Simulation summary

Within r²SCAN+D3(BJ), a Cu4ZnAl(0 1 0) slab (C2/m) (5.2 Å thin film) is found to have a surface energy γ of 2.1 J/m².
CaCo4Cu3O12 (Im-3) was studied in hybrid DFT (HSE06), where its largest local spin magnetic moment μ_spin equals 0.073 μ_B.
an Y2ScTe2(1 0 0) slab (P4/mbm) (12.0 Å thin film) was studied in r²SCAN+SOC, where its work function Φ equals 3.5 eV.
Within DFT (PBEsol), Pb substituting for Sn in fluorite-type PtSn2 (Fm-3m) (1 in 16) is found to have a density of states N(E) averaged over approximately EF ± 0.4 eV of 0.366 states/eV per atom.
The (11-20) surface of Cr2TaNbC4 (R-3m) (6.1 Å film) was studied in DFT (PBEsol), where its density of states N(E) averaged over approximately EF ± 0.2 eV equals 0.710 states/eV per atom, its spin polarisation near the Fermi level equals -4.05 % and its largest local spin magnetic moment μ_spin equals 0.620 μ_B.
a TiIrCoGe(1 0 0) slab (I-4m2) (7.7 Å thin film) was studied in DFT (r2SCAN), where its surface energy γ equals 2.4 J/m².
Within mBEEF, neutral antisite Ge on the Zr sublattice (GeZr) in Zr2TiGeO8 (C2/m) (36 atoms/cell) is found to have a calculated width of the largest electronic gap close to EF of 2.185 eV and a calculated occupied-unoccupied gap of 2.185 eV.
S-site Sb (SbS) (site 1 of 4) in Ga5Al3Se4S4 (P3m1) (1 of 12 replaced) was studied in PET-OMat-S+D3(BJ) (machine-learned potential), where its energy of substitution equals 2.9 eV.
Within hybrid DFT (HSE06), Mg-site Pb (PbMg) (4-fold site) in Mg2Ge (dimagnesium germanide) (P31m) (1 of 18 replaced) is found to have a density of states N(E) averaged over approximately EF ± 0.4 eV of 0.227 states/eV per atom.
Within PBEsol+SOC, Ge-site Co (CoGe) in CaIrO3-type magnesium metagermanate (1 of 6 replaced) (remark: doubtful) is found to have a calculated width of the largest electronic gap close to EF of 1.083 eV. In experiments on undoped MgGeO3 (Pbca), the optical gap is 5.68 eV (polycrystal, 295 K, diffuse reflectance).
Within r²SCAN+rVV10+SOC, a (0 0 1) slab of TlAt (thallium(I) astatide) (Fm-3m) (10.5 Å thin film) is found to have a surface energy γ of 0.2 J/m².
Within hybrid DFT (HSE06), Cu2ZnSiSSe3 (Cm) is found to have a ΔHf of -0.6 eV/atom.
ZrMnIrSi (F-43m) was studied in DFT (PBEsol), where its orientationally averaged effective hole mass (harmonic average) equals 0.356 m_e.
Within DFT (LDA), Rb4Li4SeSTe2 (I4mm) (remark: doubtful: it includes the strain energy of another functional's geometry) is found to have a ΔE_mix vs. P4mm Rb2Li2SeTe and P4mm Rb2Li2STe of 0.030 meV/atom.
Vanadium-site Mo (Mo_V) in Nb2VRh (P4_2/mmc) (1 of 8 replaced) was studied in vdW-DF2, where its density of states N(E) averaged over approximately EF ± 0.4 eV equals 1.112 states/eV per atom.
Within DFT (LDA), a 2D form of OsO2Cl2 (I4/mmm) (1L) (remark: doubtful) is found to have a work function Φ of 7.1 eV.
Within SevenNet-l3i5 (machine-learned potential), a neutral Sn-on-Ge antisite (site 1 of 2) in Sn3Ge2Si3 (Pmm2) (32-atom cell, from the pure elements) is found to have a defect formation energy of 0.1 eV.
Within HSE12s+SOC, a CaPdPtGe2(1 0 0) slab (I-4m2) (4.3 Å thin film) is found to have a density of states N(E) averaged over approximately EF ± 0.2 eV of 0.504 states/eV per atom.
Within DFT (PBEsol), Zn-site Cu (CuZn) (site 1 of 2) in Mg3CdZn2O6 (Pmm2) (1 of 8 replaced) is found to have an energy of substitution of 2.6 eV.
Within HISS, Y6SbTe3S2 (C2/m) is found to have a density of states N(E) averaged over approximately EF ± 0.4 eV of 0.342 states/eV per atom.
A slab model of the (0001) surface of Pd3Ni (slab thickness of about 9 Å) was studied in DFT (PBEsol), where its work function Φ equals 5.3 eV.
Within HSE06+D3(BJ), Te-site Bi (BiTe) (site 1 of 3) in α-arsenic(III) telluride (dopant: Bi, 8.33%) is found to have a calculated occupied-unoccupied gap of 0.000 eV.
V3Ru5 (Pbam) was studied in hybrid DFT (HSE06), where its density of states N(E) averaged over approximately EF ± 0.4 eV equals 0.318 states/eV per atom.
Within WC, Co-site Ir (IrCo) in MgTaRuCo (F-43m) (1 of 8 replaced) is found to have a density of states N(E) averaged over approximately EF ± 0.4 eV of 0.308 states/eV per atom.
S-site As (AsS) (site 4 of 4) in RbSbS2 (P-1) (1 of 16 replaced) was studied in DSH, where its calculated width of the largest electronic gap close to EF equals 1.831 eV, its calculated occupied-unoccupied gap equals 1.831 eV and its total magnetic moment per cell equals 1 μ_B.
Within DFT (r2SCAN), the (11-20) surface of RbLiRhF6 (P312) (7.9 Å film) is found to have a valence band maximum below the vacuum level of 7.0 eV.
Within r²SCAN+D3(BJ)-ATM, a Ti2Ru(0 1 0) slab (Cmcm) (19.8 Å thin film) is found to have a work function Φ of 4.4 eV.
Within PET-OMat-S+D3(BJ) (machine-learned potential), Bi4Sb2Se9 (P-1) is found to have a ΔHf of -0.4 eV/atom.
The (010) surface of BaPd5Ga2 (Immm) (10.6 Å film) was studied in DFT (PBEsol), where its surface energy γ equals 1.3 J/m².
A neutral H interstitial in Y2AgGa9 (P4/mmm) (24-atom cell) was studied in DFT (r2SCAN), where its density of states N(E) averaged over approximately EF ± 0.4 eV equals 0.314 states/eV per atom.
Within DFT (PBEsol), neutral antisite Sr on the Si sublattice (SrSi) in cubic perovskite strontium metasilicate (40 atoms/cell) (remark: doubtful: the moment doesn't fit the electron count, so bands are partly filled on this k-mesh) is found to have a total magnetic moment per cell of 1.326 μ_B and a largest local spin magnetic moment μ_spin of 0.066 μ_B.
Within MACE-MPA-0 (machine-learned potential), a CdInPSe(11-20) slab (R3m) (8.4 Å thin film) is found to have a surface energy γ of 0.4 J/m².